r2SCAN gives Gd2ONH (P3m1) a max. atomic moment of 6.85 Bohr magnetons, a net magnetization of 0.00 T and an energy advantage of parallel spin alignment over the best alternative arrangement of -4 meV per magnetic atom. r²SCAN+U predicts that Ge2KO9V3 (Cmcm) has a volume of 14 Å³/atom. r²SCAN+U predicts that monoclinic sodium hexafluoroferrate(III) has a volume of 12 Å³/atom. When Na3FeF6 (P21) is measured, the volume is 12.60 Å³/atom (diffraction). r2SCAN predicts that LiPd (Cmmm) has a crystal density of 6.83 g/cm3, an energy relative to competing phases of 21 meV atom⁻¹, a crystal binding energy relative to isolated atoms of 3.23 eV/atom and a D(E_F) of 0.27 per eV per atom.